HSE06 hybrid DFT run on Ba3TiO5 (space group I4/mcm), at 16 GPa finished: theoretical VBM–CBM gap = 3.87 eV
PBE0 run on tausonite (strontium titanium oxide), +2.4% strain along the [111] axis, no transverse cell relaxation finished: theoretical min. direct gap = 4.278 eV [experiment: unstrained SrTiO3 (cubic perovskite, Pm-3m): smallest direct gap 3.75 eV (Γ-Γ)]
DFT (PBEsol) run on AuGaNBr (space group R3m) finished: theoretical VBM–CBM gap = 0.00 eV
DFT-LDA run on MgSnS2, sheet, +4% uniaxial strain along a shortest lattice vector, other dimensions held finished: orientationally averaged effective hole mass (harmonic average) = 1.091 m_0, strain energy per atom = 9.306 meV/atom, in-plane uniaxial stress (+ tensile, − compressive) = 2.143 N/m
DFT (PBE) run on HfTiS4 (space group P-4m2) (remark: doubtful: the gap is so narrow that the bands may be inverted) finished: orientationally averaged effective hole mass (harmonic average) = 0.263 m_0
DFT (PBE) run on Zr3Si3N8 (space group Pm) (remark: doubtful) finished: orientationally averaged effective hole mass (harmonic average) = 1.639 m_0
PBEsol+D3(BJ) run on caesium tetrachloromercurate (space group P21), +1.6% (010) biaxial strain (remark: doubtful: it relaxed to a cell whose proportions differ from the given one's by over 8%) finished: atomic volume = 32.1 Å³/atom [experiment: unstrained Cs2HgCl4 (Pnma): volume 35.38 Å³/atom (diffraction)]
rSCAN run on Ga2AlP3 (space group P3m1) (remark: doubtful: it includes the strain energy of another functional's geometry) finished: formation energy from the elements = -0.60 eV/atom
MACE-MPA-0 (machine-learned potential) run on Pb3C2Ge (space group P3m1), at 1 GPa finished: atomic volume = 22.4 Å³/atom
PBE+U run on NiTl2O4 (space group Pnma) finished: net spin moment = 0.00 μB/atom
GFN1-xTB (tight binding) run on AlB3N4 (space group Imm2), at 1.5 GPa (remark: doubtful) finished: orientationally averaged effective hole mass (harmonic average) = 1.330 m_0
DFT (PBE) run on CuSbOS (space group R3m), at 4 GPa finished: a = 3.865 angstrom, c = 15.55 angstrom, theoretical density = 5.779 g cm⁻³, mean nearest-neighbor separation = 2.245 angstrom, smallest first-neighbour distance of sulfur = 2.258 angstrom, longest S bond length in the first coordination shell = 2.470 angstrom
DFT (PBEsol) run on K2S (space group P63/mmc) finished: atomic volume = 27.4 Å³/atom [experiment: K2S (Fm-3m): volume 33.65 Å³/atom (diffraction)]
DFT (PBEsol) run on Al3GaP4 (space group P-43m), -0.75% uniaxial strain along [001] finished: static dielectric constant = 11.1
PET-OMat-S+D3(BJ) (machine-learned potential) run on beta-trisilicon tetranitride, starting from the P63/m structure finished: atomic volume = 10.4 Å³/atom [experiment: volume 10.40 Å³/atom (295 K, diffraction)]
DFT (PBE) run on Ni5B (space group I4/mmm), fixed Pd5B cell finished: density of states N(E) averaged over approximately EF ± 0.2 eV = 1.478 states/eV per atom, electron spin polarization in an energy window around EF = -62.26 %, highest spin moment of any atom = 0.715 μ_B